[DFT-HSE06] MoAs (molybdenum monoarsenide) [#187]: calculated band gap = 0.00 eV
[DFT-PBEsol] Mn10FeCo [#65], periodic 1/1 multilayer (remark: doubtful): mean atomic volume = 10.6 Å³ per atom
[MACE-MPA-0 (machine-learned potential)] YNiPtB2C [#67], periodic 1/1 multilayer: incompressibility = 181 GPa
[PBEsol+D3(BJ)-ATM] TiNbC [#164], periodic 2/2 multilayer: ΔH_f = -0.60 eV/atom
[PET-OMat-S (machine-learned potential)] Sc4FeCo [I422]: Voigt–Reuss–Hill shear modulus = 17.51 GPa, modulus of elasticity (Hill average) = 48.97 GPa, C11 = 117.9 GPa, C12 = 76.04 GPa, C13 = 47.24 GPa, C33 = 146.9 GPa
[N12] La2FeRuAl6 [#123], periodic 1/1 multilayer: ΔH_f = -0.56 eV/atom
[rSCAN] VFeNiPt [#123], periodic 1/1 multilayer (remark: doubtful): density of electronic states g(E) within roughly 0.4 eV on either side of the Fermi level = 0.618 states/eV per atom, degree of spin polarisation around E_F = -78.47 %, maximum atom-resolved spin moment = 2.739 μ_B
[DFT-r2SCAN] Hg2ZnCdS4 [#6], periodic 2/2 multilayer: ΔH_f = -0.52 eV/atom
[rSCAN] CuAgSc2S4 [#82], periodic 1/1 multilayer (remark: doubtful): harmonic average of the effective mass of holes over crystal directions = 1.690 m0
[rev-vdW-DF2] NbMoS4 [R-3m], 2 + 2 superlattice: density of electronic states g(E) within roughly 0.4 eV on either side of the Fermi level = 0.502 states/eV per atom
[SevenNet-0 (machine-learned potential)] CrFeIr6 [Pmma], 2 + 2 superlattice (remark: not the ground state): ΔH_f = -0.17 eV/atom
[DFT-r2SCAN] Mg2Ag2AsP [#129], periodic 4/4 multilayer: ΔH_f = -0.34 eV/atom
[BLYP] Ti4In [#71]: density of electronic states g(E) within roughly 0.4 eV on either side of the Fermi level = 1.359 states/eV per atom
[HSE06+D3(BJ)] InGaSSe2, sheet (remark: doubtful): electron affinity χ = 3.82 eV
[DFT (LDA)] PbZnSeTe, freestanding sheet, 2L, θ = 180°, Se-over-hollow registry (remark: doubtful): IP = 5.64 eV
[HSE06+D3] SrH2S2, sheet, two layers, turned 180°, H over S: calculated band gap = 4.87 eV
[DFT-r2SCAN] LiAuSe [#63]: ΔH_f = -0.71 eV/atom
[rev-vdW-DF2] Hf2Sn2S2Se5Te [#156], periodic 4/4 multilayer: density of electronic states g(E) within roughly 0.4 eV on either side of the Fermi level = 0.182 states/eV per atom
[PET-OMat-S (machine-learned potential)] ZrTiMn2Co2 [#44], periodic 1/1 multilayer: incompressibility = 139 GPa
[MACE-MPA-0 (machine-learned potential)] Pt2Ag [#164]: C44 = 35.23 GPa, Poisson's ratio (Hill) = 0.369, isotropic aggregate V_P = 3.887 km s⁻¹, S-wave velocity of the polycrystalline material = 1.772 km s⁻¹, Debye characteristic temperature from elastic data = 234.9 K
[r2SCAN+D3(BJ)] HfVTe4 [#164], periodic 1/1 multilayer: C44 = 20.56 GPa, maximum atom-resolved spin moment = 1.747 μ_B
[MACE-MPA-0 (machine-learned potential)] inverse Heusler Mn2CoGe [F-43m]: mean atomic volume = 11.9 Å³ per atom
[DFT-PBEsol] L12 NbIr3: mean atomic volume = 14.6 Å³ per atom; vs measured: volume = 14.75 Å³/atom (diffraction)
[rev-vdW-DF2] 2H-CrS2 [P63/mmc]: mean atomic volume = 16.2 Å³ per atom